Computed values

evGW@r2SCAN gives a neutral Sn vacancy (VSn) in Sn₂CaBaO₆ (Pmn2₁, #31) (40-atom supercell) (remark: doubtful) a computed maximum bandgap in the neighbourhood of the Fermi energy of 1.301 eV and a computed ε(lowest unoccupied) − ε(highest occupied) of 1.301 eV.

DFT (r2SCAN) predicts that neutral antisite Se on the Zn sublattice (SeZn) (site 5 of 5) in Zn₅MgS₄Se₂ (Cm, #8) (24-atom supercell) has a computed maximum bandgap in the neighbourhood of the Fermi energy of 0.727 eV and a computed ε(lowest unoccupied) − ε(highest occupied) of 0.727 eV.

hybrid DFT (HSE06) predicts that Sb substituting for Sn in SnSi2Ge3 (Cc) (1 in 6) has a computed maximum bandgap in the neighbourhood of the Fermi energy of 0.813 eV and a computed ε(lowest unoccupied) − ε(highest occupied) of 0.000 eV.

DD-r2SCANH+SOC predicts that a neutral Hf vacancy (VHf) in SnHfS₄ (C2/m, #12) (36-atom supercell) has a computed maximum bandgap in the neighbourhood of the Fermi energy of 1.322 eV and a computed ε(lowest unoccupied) − ε(highest occupied) of 1.322 eV.

DFT (r2SCAN) predicts that Be substituting for Al (next to 4 As) in Al4PAs3 (P-4m2) (1 in 16) has a computed maximum bandgap in the neighbourhood of the Fermi energy of 1.577 eV and a computed ε(lowest unoccupied) − ε(highest occupied) of 0.000 eV.

MS1 predicts that a free-standing 2D crystal of BiSbSeTe₂ has a computed maximum bandgap in the neighbourhood of the Fermi energy of 0.775 eV and a computed ε(lowest unoccupied) − ε(highest occupied) of 0.775 eV.

r2SCAN-L predicts that In incorporated on the Al sublattice (InAl) in AlGa₅Sb₆ (Pmm2, #25) (1 in every 4 substituted) has a computed maximum bandgap in the neighbourhood of the Fermi energy of 0.394 eV and a computed ε(lowest unoccupied) − ε(highest occupied) of 0.394 eV.

M11 gives TaTiAlO₆ (P4₂nm, #102) a computed maximum bandgap in the neighbourhood of the Fermi energy of 9.395 eV and a computed ε(lowest unoccupied) − ε(highest occupied) of 9.395 eV.

PBE0 predicts that a neutral Te vacancy (VTe) in LaTeO₄F (C2/m, #12) (28-atom supercell) has a computed maximum bandgap in the neighbourhood of the Fermi energy of 3.427 eV, a computed ε(lowest unoccupied) − ε(highest occupied) of 3.427 eV, a total magnetization of the cell of 2 μ_B and a maximum local spin moment of 0.672 μ_B.

PBEsol0 gives a neutral S vacancy (VS) in Y₂CS (R3̄m, #166) (28-atom supercell) a computed maximum bandgap in the neighbourhood of the Fermi energy of 0.675 eV.

HISS predicts that neutral antisite S on the Te sublattice (STe) in Zn₂HgS₂Te (P3m1, #156) (24-atom supercell) has a computed maximum bandgap in the neighbourhood of the Fermi energy of 1.315 eV and a computed ε(lowest unoccupied) − ε(highest occupied) of 1.315 eV.

DD-r2SCANH predicts that S substituting for O in delafossite CuInO2 (R-3m) (12.5% S) has a computed maximum bandgap in the neighbourhood of the Fermi energy of 2.279 eV and a computed ε(lowest unoccupied) − ε(highest occupied) of 2.279 eV.

WC predicts that CaB₂H₈ (P4₂/m, #84) has a computed maximum bandgap in the neighbourhood of the Fermi energy of 4.988 eV and a computed ε(lowest unoccupied) − ε(highest occupied) of 4.988 eV.

DFT (r2SCAN) predicts that In incorporated on the Te sublattice (InTe) in KTeOF₃ (P2₁, #4) (x_In = 25%) has a computed maximum bandgap in the neighbourhood of the Fermi energy of 2.451 eV and a computed ε(lowest unoccupied) − ε(highest occupied) of 2.101 eV.

M05-2X gives SnPbS₂ (R3m, #160) a computed maximum bandgap in the neighbourhood of the Fermi energy of 2.860 eV and a computed ε(lowest unoccupied) − ε(highest occupied) of 2.860 eV. Experiment gives SnPbS2 (Pnma) an optical gap of 1.05 eV.

DFT-PBEsol predicts that Hg substituting for Cd in Mg3CdS4 (P-43m) (1 in 8) has a computed maximum bandgap in the neighbourhood of the Fermi energy of 2.493 eV and a computed ε(lowest unoccupied) − ε(highest occupied) of 2.493 eV.

DFT-PBEsol predicts that N incorporated on the O sublattice (NO) in IrCaSr₃O₆ (R3̄c, #167) (1 in every 24 substituted) has a computed maximum bandgap in the neighbourhood of the Fermi energy of 2.025 eV and a computed ε(lowest unoccupied) − ε(highest occupied) of 0.000 eV.

RS-DDH predicts that Sr substituting for Hf in cotunnite HfO2 (Pnma) (1 in 16) has a computed maximum bandgap in the neighbourhood of the Fermi energy of 3.168 eV, a computed ε(lowest unoccupied) − ε(highest occupied) of 1.886 eV, a total magnetization of the cell of 2 μ_B and a maximum local spin moment of 0.534 μ_B. In the lab, undoped HfO2 (P21/c) shows a band gap of 5.9 eV.

hybrid DFT (HSE06) gives a sheet of VOF3 a computed maximum bandgap in the neighbourhood of the Fermi energy of 5.725 eV and a computed ε(lowest unoccupied) − ε(highest occupied) of 5.725 eV.

hybrid DFT (HSE06) gives Y3TaO7 (Cmcm) a computed maximum bandgap in the neighbourhood of the Fermi energy of 5.104 eV and a computed ε(lowest unoccupied) − ε(highest occupied) of 5.104 eV.

HSE06+D3(BJ) predicts that HgZnSTe (P2) has a computed maximum bandgap in the neighbourhood of the Fermi energy of 1.263 eV and a computed ε(lowest unoccupied) − ε(highest occupied) of 1.263 eV.

DD-r2SCANH predicts that Ag incorporated on the Bi sublattice (Ag_{Bi}) in tetragonal zircon bismuth vanadium tetraoxide (1 in every 8 substituted) has a computed maximum bandgap in the neighbourhood of the Fermi energy of 2.597 eV and a computed ε(lowest unoccupied) − ε(highest occupied) of 1.629 eV.

r2SCAN+D4+SOC predicts that Cl substituting for F in BaSrAg2Te2F2 (P4mm) (1 in 8) has a computed maximum bandgap in the neighbourhood of the Fermi energy of 1.736 eV and a computed ε(lowest unoccupied) − ε(highest occupied) of 1.736 eV.

vdW-DF3-opt1 gives As substituting for Nb in Sr2AlNbO6 (Fm-3m) (1 in 4) a computed maximum bandgap in the neighbourhood of the Fermi energy of 2.757 eV and a computed ε(lowest unoccupied) − ε(highest occupied) of 2.757 eV.

hybrid DFT (HSE06) predicts that a neutral Be vacancy (VBe) in BeCs₄P₂ (R3̄m, #166) (28-atom supercell) has a computed maximum bandgap in the neighbourhood of the Fermi energy of 0.852 eV and a computed ε(lowest unoccupied) − ε(highest occupied) of 0.774 eV.

r2SCAN+D3(BJ)-ATM predicts that I substituting for S in Mg2SSe (I-42d) (6.25% I) has a computed maximum bandgap in the neighbourhood of the Fermi energy of 3.608 eV and a computed ε(lowest unoccupied) − ε(highest occupied) of 0.000 eV.

BLYP gives Se substituting for Ge in antifluorite Mg2Ge (Fm-3m) (1 in 16) a computed maximum bandgap in the neighbourhood of the Fermi energy of 0.317 eV and a computed ε(lowest unoccupied) − ε(highest occupied) of 0.000 eV. Experimentally, undoped Mg2Ge (Fm-3m) has a band gap of 0.54 eV (polycrystal).

evGW@r2SCAN gives S incorporated on the O sublattice (SO) (site 4 of 4) in β-trilithium tantalate (C2/c, #15) (1 in every 16 substituted) a computed maximum bandgap in the neighbourhood of the Fermi energy of 5.886 eV and a computed ε(lowest unoccupied) − ε(highest occupied) of 5.886 eV. Experiment gives undoped Li3TaO4 (C2/c) a smallest direct gap of 4.85 eV (diffuse reflectance).

DD-r2SCANH gives K₂BC₃N₃ (Fdd2, #43) (remark: doubtful) a computed maximum bandgap in the neighbourhood of the Fermi energy of 5.195 eV.

rev-vdW-DF2 gives a neutral W-on-Te antisite (site 2 of 2) in W2SSeTe2 (P3m1) (24-atom cell) a computed maximum bandgap in the neighbourhood of the Fermi energy of 0.333 eV and a computed ε(lowest unoccupied) − ε(highest occupied) of 0.000 eV.

RS-DDH gives Ag substituting for Ti in tetragonal PbTiO3 (P4mm) (1 in 8) a computed maximum bandgap in the neighbourhood of the Fermi energy of 1.914 eV and a computed ε(lowest unoccupied) − ε(highest occupied) of 0.000 eV.

TASK gives a neutral Sc-on-In antisite in ScCd3InO6 (R3m) (44-atom cell) a computed maximum bandgap in the neighbourhood of the Fermi energy of 1.794 eV and a computed ε(lowest unoccupied) − ε(highest occupied) of 1.794 eV.